Calculations on monoclinic Cd1 Hg1 S4 Se2 Zn4 in #8 with r2SCAN (remark: doubtful) yield a hole conductivity effective mass (directional harmonic mean) of 0.355 m₀.

Calculations on LuIrF6 in R-3 with B3LYP+SOC yield a computed band gap E_g of 4.29 eV.

Calculations on Ta3AgAu2 in C2/m with PBEsol yield a V/N of 16.9 A^3/atom.

Calculations on TiAl2Si in I4/mmm (on the lattice of ZrAl2Si) with HSE06 yield a lowest zone-center optical phonon frequency (negative if imaginary) of 164.2 1/cm.

Calculations on tetragonal N2 O1 Ti2 in #139 with vdW-DF3-opt1 (remark: doubtful) yield a hole conductivity effective mass (directional harmonic mean) of 0.514 m₀.

Calculations on tetragonal O2 Sb1 Y2 in #139 (fixed Y2BiO2 cell) with MACE-MPA-0 (machine-learned potential) yield a lowest zone-center optical phonon frequency (negative if imaginary) of 50.01 1/cm.

Calculations on rhombohedral Se2 Sn1 Sr1 in #166 with r2SCAN yield a Debye characteristic temperature from elastic data of 249.8 K.

Calculations on tetragonal In3 La1 Pt1 in #107 (under biaxial strain of +2% in the (001) plane) with PET-OMAD-S (machine-learned potential) (remark: doubtful: it relaxed to a cell whose proportions differ from the given one's by over 8%) yield an elastic strain energy of 5.623 meV per atom and an average in-plane normal stress (+ tensile, − compressive) of 1.678 GPa.

Calculations on IrGe2 in P6/mmm with PET-OMat-S (machine-learned potential) yield an energy per atom referenced to the Fm-3m structure of 688.1 meV per atom.

Calculations on cubic Cr1 Fe4 Pd1 in #216 with PET-OMat-S (machine-learned potential) (remark: without LO-TO splitting) yield a highest phonon wavenumber at q = 0 (without LO–TO splitting) of 374 1/cm.

Measurements on VTe2 (C2/m) find a volume of 24.47 Å³/atom (diffraction). Calculations on 1T-VTe2 in #164 with r²SCAN+D3(BJ) yield a V/N of 25.6 A^3/atom.

With PET-OMat-S (machine-learned potential), we obtain for tetragonal Al1 Ti2 Zr3 in #123 an elastic modulus C44 of 55.68 GPa, a Hill-averaged Poisson ratio of 0.336, a v_L (polycrystal) of 4.989 km s⁻¹, an isotropic aggregate V_S of 2.478 km s⁻¹ and a Debye characteristic temperature from elastic data of 304.7 K.

Calculations on tetragonal B1 Ga3 N2 P2 in #115 with LDA yield a V/N of 13.0 A^3/atom.

With HSE06, we obtain for monoclinic Ag1 Hg1 Mg2 Zn2 in #12 (under biaxial strain of +0.75% in the (001) plane) (remark: doubtful) an elastic strain energy of 0.934 meV per atom.

Calculations on monoclinic Al1 Te3 Y1 in #11 with HSE06 yield a heat of formation of -1.07 eV/atom.

Calculations on monoclinic Br1 Cl2 H1 Rb4 in #10 (ε_[100] = -0.5%, uniaxial) with HSE06 yield a lowest zone-center optical phonon frequency (negative if imaginary) of 36.05 1/cm.